{"formula": "Pt3Se4", "sg": "I41/amd", "case": "Ni substitutional on Pt (6-fold site), substituted fraction x = 1/12", "xc": "PET-OMat-S (machine-learned potential)", "substitution energy [eV]": 0.1}
{"formula": "YSc4In3N8", "sg": "Pm", "case": "neutral Y-on-In antisite defect (site 2 of 3), supercell of 32 atoms", "xc": "PBEsol", "calculated widest gap near the Fermi level [eV]": 1.078, "calculated gap between filled and empty levels [eV]": 1.078}
{"formula": "arsenic trisulfide", "sg": "C2/m", "xc": "r2SCAN+D3(BJ)", "calculated band gap [eV]": 1.0, "experiment": "As2S3 (phase not stated): optical gap 2.5 eV (single crystal, 298 K, approximate one-photon absorption edge)"}
{"formula": "KAg2SbSe4", "sg": "I-42m", "xc": "CAM-B3LYP", "calculated gap between filled and empty levels [eV]": 3.310}
{"formula": "strontium orthostannate", "sg": "Cmce", "case": "W substitutional on Sn, substituted fraction x = 1/4", "xc": "PBEsol", "calculated widest gap near the Fermi level [eV]": 3.173, "calculated gap between filled and empty levels [eV]": 0.000, "experiment": "undoped Sr2SnO4 (Cmce): optical gap 4.6 eV (roughly, at an unstated temperature, by optical absorption)"}
{"formula": "Y3Ag2Si4 (010) surface", "sg": "C2/m", "case": "6.3 Å thick", "xc": "r2SCAN", "work function [eV]": 3.9}
{"formula": "Mg3Rh2Zn4", "sg": "C2/m", "xc": "PET-OMat-S (machine-learned potential)", "energy of formation [eV/atom]": -0.3}
{"formula": "HCoOCl (11-20) surface", "sg": "P63mc", "case": "8.2 Å thick", "xc": "HSE06", "largest spin moment on one atom [μB]": 2.688}
{"formula": "Sr2FeReO6", "sg": "I4/m", "case": "(100) surface, 11.0 Å film", "xc": "BLYP", "remark": "doubtful", "net moment [μB/atom]": 0.3}
{"formula": "AgNCO", "sg": "P21/m", "case": "Sb substitutional on O, substituted fraction x = 1/8", "xc": "optB88-vdW", "net spin moment of the cell [μB]": 0.999}
{"formula": "MgCd2Hg2S5 (100) surface", "sg": "Imm2", "case": "4.1 Å thick", "xc": "r2SCAN", "surface energy [J/m2]": 0.3}
{"formula": "TlIn2N3O6", "sg": "C2", "xc": "r2SCAN", "remark": "doubtful", "hole mass (harmonic mean over directions) [m_e]": 1.200}
{"formula": "Rh8Cu (100) surface", "sg": "I4/mmm", "case": "8.0 Å thick", "xc": "HSE06", "remark": "doubtful: it includes the strain energy of another functional's geometry", "surface energy [J/m2]": 2.3}
{"formula": "Pb2AsI", "sg": "R3m", "case": "neutral vacancy on the I sublattice, 28-atom supercell, elemental reference states", "xc": "AM05", "remark": "doubtful: it includes the strain energy of another functional's geometry", "defect formation energy [eV]": 2.4}
{"formula": "GaAl3N2As2", "sg": "Pm", "case": "neutral vacancy on the N sublattice (next to 4 Al), supercell of 32 atoms", "xc": "HISS+SOC", "density of states within about 0.4 eV of the Fermi level [states/eV per atom]": 0.087}
{"formula": "Ti2Rh9Cu", "sg": "P4/mmm", "case": "neutral vacancy on the Rh sublattice (site 1 of 4), supercell of 48 atoms", "xc": "PBEsol", "density of states within about 0.4 eV of the Fermi level [states/eV per atom]": 0.973}
{"formula": "TaSnPt2Se8", "sg": "Pm", "case": "neutral vacancy on the Se sublattice (site 5 of 8), 24-atom supercell, elemental reference states", "xc": "HSE06+D3(BJ)", "remark": "doubtful: it includes the strain energy of another functional's geometry", "defect formation energy [eV]": 2.1}
{"formula": "Co8Fe3Ru3Ni2", "sg": "Fmm2", "xc": "HSE12s", "calculated band gap [eV]": 0.0}
{"formula": "Pd2P (111) surface", "sg": "Fm-3m", "case": "16.3 Å thick", "xc": "r2SCAN", "surface energy [J/m2]": 0.8}
{"formula": "V5Al", "sg": "C2/m", "case": "Ti substitutional on vanadium (site 2 of 3), substituted fraction x = 1/20", "xc": "r2SCAN", "lattice constant a [Å]": 4.340, "lattice constant b [Å]": 12.41, "lattice constant c [Å]": 3.057, "mean distance from the doped site to its 14 nearest neighbours [Å]": 2.805, "change in volume per atom [%]": 1.076}
{"formula": "Ti2Au3 (100) surface", "sg": "P4/nmm", "case": "8.4 Å thick", "xc": "PBEsol", "mean distance to the nearest neighbour [Å]": 2.682, "distance between the film's outermost nuclei [Å]": 6.760, "shortest distance between two atoms [Å]": 2.638}
{"formula": "Ta4FeCo", "sg": "I422", "xc": "EAM (force field)", "shear modulus (Hill average) [GPa]": 49.67, "Young's modulus (Hill average) [GPa]": 134.7, "elastic constant C11 [GPa]": 223.6, "elastic constant C12 [GPa]": 169.7, "elastic constant C13 [GPa]": 114.1, "elastic constant C33 [GPa]": 188.8}
{"formula": "Mn2FeNi", "sg": "Cm", "xc": "MEAM (force field)", "volume [Å³/atom]": 12}
{"formula": "indium monotelluride-II", "case": "Sb substitutional on In, dopant: Sb, 3.7%", "xc": "HSE06", "remark": "doubtful: the k-mesh, or the interpolation on it, may be too coarse", "density of states within about 0.4 eV of the Fermi level [states/eV per atom]": 0.420}
{"formula": "Ag15InSn4", "sg": "P4/mmm", "case": "neutral native In interstitial, supercell of 40 atoms", "xc": "vdW-DF3-opt1", "density of states within about 0.4 eV of the Fermi level [states/eV per atom]": 0.323}
{"formula": "Pt4Cu (10-11) surface", "sg": "R-3m", "case": "7.1 Å thick", "xc": "r2SCAN", "work function [eV]": 5.5}
{"formula": "scandium oxybromide", "case": "Lu substitutional on Sc in a sheet, substituted fraction x = 1/8", "xc": "N12", "remark": "doubtful: it includes the strain energy of another functional's geometry", "substitution energy [eV]": -0.2}
{"formula": "PrAlGe", "sg": "I41md", "xc": "TM", "remark": "doubtful: it includes the strain energy of another functional's geometry", "energy of formation [eV/atom]": -0.8}
{"formula": "Yb2ZnS2Te2O14", "sg": "P-1", "xc": "mBEEF", "remark": "doubtful; 4f levels left out", "calculated widest gap near the Fermi level [eV]": 4.653}
{"formula": "CaMgIn", "sg": "P4/nmm", "case": "(100) surface, 4.4 Å film", "xc": "HSE06", "calculated band gap [eV]": 0.0}
{"formula": "MgTi2Pd4Zn", "sg": "R-3m", "case": "neutral Pd-on-Mg antisite defect, 32-atom supercell, elemental reference states", "xc": "PBEsol", "defect formation energy [eV]": 0.3}
{"formula": "Mo2SSe2Te", "sg": "Cm", "case": "two-dimensional crystal, 1L", "xc": "r2SCAN+D3(BJ)", "energy of formation [eV/atom]": -0.6}